DFT results

formula	space group	system	method	remark	result	experiment
AlMo2B3O9	P-3c1, no. 165	-	r2SCAN+U	-	magnetization M 0.00 μB/atom	-
WLaSr3N5	P21/c, no. 14	-	r²SCAN	-	volume per atom 18.1 Å³ per atom	-
MnFe3PtB4	P42mc	-	r²SCAN	-	volume per atom 9.1 Å³ per atom	-
Re4Cu3CaO12	Im-3, no. 204	-	r2SCAN+U	-	magnetization M 0.00 μB/atom	-
rock salt thorium monocarbide	-	-	PBEsol	-	bulk modulus K 139 GPa	bulk modulus = 147 GPa (for a composition of about ThC₀.₉₅, at 300 K, by x-ray diffraction under pressure, on a powder)
Li7CdMn6Se7Br7	P3	-	r2SCAN+U+rVV10	-	ΔE_f -1.26 eV atom⁻¹	-
AlCu3O6	Pmma, no. 51	-	r²SCAN	the magnetic order is undecided	maximum magnetic moment on an individual atom 0.71 μB; absolute DOS spin polarization at E_F 31 %	-
Fe5GeSi4	R-3m	-	r²SCAN	-	D_calc 7.38 g/cm³; decomposition energy (negative if stable) 106 meV per atom; cohesive energy of the solid 4.72 eV atom⁻¹; density of states at the Fermi level 0.09 per eV per atom	-
Sr3TaO5	Immm	-	r²SCAN	the magnetic order is undecided	magnetization M 0.11 μB/atom	-
IrBaO5	P-1, no. 2	-	r²SCAN	-	ΔE_f -1.29 eV atom⁻¹	-
Nb6Mn6BeSi4B	P-62m	-	r²SCAN	-	bulk modulus K 152 GPa	-
TiNi3Te5	R-3m, no. 166	-	r2SCAN+rVV10	-	magnetization M 0.00 μB/atom	-
Au2Bi2YEuCeSrO12	P1, no. 1	-	r²SCAN	the magnetic order is undecided	magnetization M 0.30 μB/atom	-
Nb2Li5O8	P1, no. 1	start: HSE06	DFT (HSE06)	-	E_g (HSE06 starting point for G₀W₀) 2.42 eV	-
zinc titanium nitride	I-42d, no. 122	-	HSE06	-	calculated E_g^dir 3.70 eV	-
Ti3SiO8	P-421m, no. 113	-	r2SCAN+U	-	magnetization M 0.00 μB/atom	-
Cu2MgAs2	P-3m1, no. 164	-	r2SCAN+rVV10	-	first-step O2 uptake by mass 2.7 %	-
AlScMgO4	R3m, no. 160	-	r²SCAN	-	volume per atom 10.8 Å³ per atom	-
Mn2ZnCd3Lu3Tl3LiKS13	P3m1, no. 156	-	r²SCAN	-	volume per atom 23.8 Å³ per atom	-
Ca3Cr2O7	Cmc21	-	r2SCAN+U	-	ΔE_f -2.75 eV atom⁻¹	-
PdNi2Co15(2-1-11) slab	P-31m, no. 162	-	r²SCAN	-	surface formation energy 2.35 J/m^2	-
Bi2PdMg	P-3m1, no. 164	-	r2SCAN+rVV10	-	magnetization M 0.00 μB/atom	-
Ti2Zn3N4	Pmc21, no. 26	-	r²SCAN	-	ΔE_f -0.87 eV atom⁻¹	-
Be11Cu2Mn3	Pm-3m, no. 221	-	r²SCAN	-	volume per atom 9.4 Å³ per atom	-